Simulation summary

La3Si2 in P4/mbm by r2SCAN+rVV10 -> atomic volume 27.9 Å³/atom
MgZn2-type Ru2Sc by DFT (PBEsol) -> logarithmic average phonon frequency ω_log 16.3 meV, London penetration depth λL in the clean limit 64 nm, ξ_clean 33 nm, Fermi-surface variation of the superconducting energy gap Δ 58 %, λ × mean-squared phonon energy 265 meV²
Zr2BiO2 in I4/mmm by r2SCAN meta-GGA -> atomic volume 16.3 Å³/atom
In2Ir4EuGe4 in I-42m by r2SCAN meta-GGA -> phonon mean free path at which the normalized cumulative κL reaches 0.5 (BTE with r2SCAN, T = 300 K) 57.0 nm, four-phonon contribution to the total scattering rate of heat-carrying phonons at 300 K (BTE, r2SCAN) 4.4 %
YNbN2 in P63/mmc, temperature: 300 by Boltzmann equation in the hybrid HSE06 -> mean phonon thermal conductivity at 300 K from Boltzmann transport with the HSE06 hybrid functional 94.56 W m⁻¹ K⁻¹, LTC in the most thermally resistive direction at 300 K from the phonon Boltzmann equation at the HSE06 level 64.27 W m⁻¹ K⁻¹, ratio of κL along the most conductive direction to that along the least conductive at 300 K (Boltzmann transport, HSE06) 1.71, phonon ⟨Γ/ω⟩ at 300 K (HSE06, BTE) 0.26 %, wave-like tunneling fraction of κL at 300 K from the Boltzmann transport equation with HSE06 0.07 %
NbLi7O6 in R3 by Boltzmann equation in the hybrid HSE06 -> wave-like tunneling fraction of κL at 300 K from the Boltzmann transport equation with HSE06 24.31 %, ratio of κL along the most conductive direction to that along the least conductive at 300 K (Boltzmann transport, HSE06) 1.38, LTC in the most thermally resistive direction at 300 K from the phonon Boltzmann equation at the HSE06 level 3.05 W m⁻¹ K⁻¹, phonon ⟨Γ/ω⟩ at 300 K (HSE06, BTE) 5.34 %, orientation-averaged phonon thermal conductivity at 300 K calculated with the HSE06 hybrid functional 3.44 W m⁻¹ K⁻¹
rhombohedral BiFeO3 in R3c by r2SCANh -> calculated smallest direct gap 3.27 eV, calculated fundamental gap including spin–orbit effects 3.11 eV, mass per unit volume 8.37 g/cm3, decomposition energy (negative if stable) 10 meV/atom; vs experimental value: density 8.33 g/cm³ (rhombohedral R3c, powder, X-ray density, XRD Rietveld)
inverse spinel NFO in Imma by Boltzmann equation in r2SCAN+U (remark: without scattering by spins) -> ratio of maximum to minimum directional lattice thermal conductivity at 300 K from the Boltzmann transport equation with r2SCAN+U 1.08, minimum over directions of the lattice thermal conductivity κl at 300 K from Boltzmann transport using r2SCAN with a Hubbard U correction 27.84 W m⁻¹ K⁻¹, directionally averaged κL at 300 K (BTE, r2SCAN+U) 29.12 W m⁻¹ K⁻¹, average lattice thermal conductivity at 300 K for a grain size of 50 nm (r2SCAN+U) 9.1 W m⁻¹ K⁻¹; vs experimental value: NiFe2O4 (Fd-3m): thermal conductivity 12.3 W/(m K) (polycrystal, 93.3% dense, 300 K, laser flash diffusivity)
SnGeO4 in I-4 by r2SCAN+rVV10 -> K0 19 GPa
InZnAsTe in R3m by HSE06 hybrid DFT -> Nv*K* for holes (HSE06) 1.5, hole mass mh along the lowest-mass direction with the HSE06 hybrid functional 0.47 m_0, HSE06 hole effective mass along the heaviest direction 0.49 m_0, smallest HSE06-calculated vertical energy distance from the hole band to the next band near the VB edge 0.02 eV, assured Nv*K* for holes (HSE06) 1.5, assured hole DOS mass mdh calculated with the HSE06 hybrid functional 0.64 m_0
Al2Ge4O11 in P-1 by r2SCAN+rVV10 -> mass per unit volume 3.79 g/cm3, decomposition energy (negative if stable) 114 meV/atom, E_coh 5.46 eV per atom
In3Pt12Mn in Im-3m by r2SCAN meta-GGA -> mass per unit volume 17.89 g/cm3, decomposition energy (negative if stable) 11 meV/atom, E_coh 5.36 eV per atom, N(EF) 0.84 per eV per atom
Laves phase CsBi2 in Fd-3m by r2SCAN meta-GGA -> magnetic moment 0.00 Bohr magnetons per atom
ZnCa4O5 in I4 by r2SCAN meta-GGA -> ΔEf -2.84 eV per atom
Ni13Mg2Ca3 in R-3m by r2SCAN+rVV10 -> elastic shear modulus 62 GPa, elastic modulus 160 GPa
TiCs2Ge3O9 in P63/m by r2SCAN+rVV10 -> elastic shear modulus 46 GPa, elastic modulus 114 GPa